DFT results

Crystal	Symmetry	System	Method	Remark	Result	experiment
Zn3Cd2S4Se	R3m	-2.4% biaxial strain in the (0001) plane	PBE	-	directionally averaged hole effective mass (harmonic mean) 0.331 m_0; strain energy per atom 9.308 meV per atom; average in-plane stress (σ_xx + σ_yy)/2 (tensile > 0) -2.704 GPa	-
Si5Ge7	C2	-	LDA	doubtful	conduction-band effective mass 0.17 m_0	-
magnesium tin oxide (MgSn3O4)	Cm	-	r2SCAN+rVV10	-	lowest Γ-point phonon frequency excluding acoustic modes (imaginary reported as negative) 30.26 1/cm	-
ScTaO4	P-4m2	-	PBEsol	-	lowest Γ-point phonon frequency excluding acoustic modes (imaginary reported as negative) -119.4 1/cm	-
intermetallic MgAg2	Fd-3m	-	rVV10	-	Hill-averaged Poisson ratio 0.363; aggregate compressional wave velocity V_P 3.870 km s⁻¹; polycrystalline transverse sound velocity 1.795 km s⁻¹; Debye temperature derived from elastic moduli 221.2 K	-
Ga4PSb3	P-4m2	on the lattice of In4PSb3	PBEsol	-	lowest Γ-point phonon frequency excluding acoustic modes (imaginary reported as negative) 47.19 1/cm	-
ZrNbN2	P-6m2	+1% biaxial strain in the (0001) plane, other dimensions held	MACE-MPA-0 (machine-learned potential)	-	strain energy per atom 4.940 meV per atom; average in-plane stress (σ_xx + σ_yy)/2 (tensile > 0) 6.796 GPa	-
CO2 (carbon dioxide)	P42/mnm	at 4 GPa	MACE-MPA-0 (machine-learned potential)	-	cell volume per atom 8.9 A^3/atom	CO2 (Pa-3) at ambient pressure: volume = 14.82 Å³/atom (150 K, diffraction)